First-principles data

We ran DFT-r2SCAN on CsSnTe2S (P1) (remark: doubtful) and found that its hole effective mass (harmonic mean over directions) is 1.032 m0. We ran DFT-HSE06 on PdAuAgCu (No. 99) and found that its calculated band gap is 0.0 eV. We ran WC on Ba2BiTaO6 (C2/m) and found that its calculated band gap is 2.4 eV. In the lab, Ba2BiTaO6 (R-3) shows a band gap of 3.2 eV (film, 40 nm, optical absorption). When In4N3P (No. 6) is calculated with DFT-HSE06, the average volume per atom is 18 Å^3/atom. When stannite Cu2HgGeS4 (I-42m) (-2.25% uniaxial strain along [110]) is calculated with DFT-HSE06, the calculated direct band gap is 1.238 eV, the energy relative to the unstrained structure is 2.880 meV atom⁻¹ and the uniaxial stress (+ tensile, − compressive) is -2.018 GPa. In the lab, unstrained Cu2HgGeS4 (high-temperature orthorhombic, Pmn21) shows a band gap of 1.6 eV. We ran SevenNet-0 (machine-learned potential) on AgRuAu2 (No. 119) (remark: doubtful: it relaxed to a cell whose proportions differ from the given one's by over 8%) and found that its frequency of the lowest Γ-point optical mode (negative values denote imaginary frequencies) is 69.58 cm⁻¹. When Rb2K3LiO2Te (No. 25) is calculated with r²SCAN+D4 (remark: doubtful), the average high-frequency dielectric constant is 3.146 and the orientationally averaged refractive index in the long-wavelength limit is 1.774. We ran HSE12s on RbTlCuAuI4 (No. 5) (-0.5% uniaxial deformation along [100]) and found that its frequency of the lowest Γ-point optical mode (negative values denote imaginary frequencies) is 19.63 cm⁻¹. When LuOH (No. 166) is calculated with r²SCAN+D3(BJ), the effective mass of electrons is 0.72 m0. When HfTiMoPd (No. 216) (in the HfTiMoCu lattice) is calculated with DFT-r2SCAN, the electron-phonon coupling constant λ is 0.116 and the electron mean free path at 300 K is 17.80 nm. We ran HSE12 on TiMo2Nb3C3 (No. 146) and found that its calculated band gap is 0.0 eV. When Li4AgAu3S4 (No. 12) is calculated with RS-DDH, the calculated direct band gap is 2.325 eV. We ran DFT-HSE06 on wurtzite cadmium(II) telluride (-0.5% uniaxial deformation along [0001]) and found that its frequency of the lowest Γ-point optical mode (negative values denote imaginary frequencies) is 29.95 cm⁻¹. When Ba2CuPdSn6 (No. 38) is calculated with SOGGA11, the mean density of states in a window of roughly ±0.4 eV centred on EF is 0.360 states/eV per atom and the excess enthalpy over a mechanical mixture of I4mm BaPdSn3 and I4mm BaCuSn3 is -1.694 meV atom⁻¹. We ran r²SCANh on Hg2Mg2Se3Te (No. 115) ((100) plane strained biaxially by +0.8%) and found that its calculated band gap is 1.0 eV. When CuAgCdSnSTe3 (P1) is calculated with PET-OMat-S (machine-learned potential), the formation energy per atom is -0.3 eV atom⁻¹.